Formula	System	Functional	Net moment [μB/atom]	experimental value
Heusler Co₂GaMn	(001)-plane biaxial strain: +2.4%	WC	1.0	unstrained Co2GaMn (L21 full Heusler, Fm-3m): saturation moment per atom = 1 μB (single crystal, SQUID magnetometry)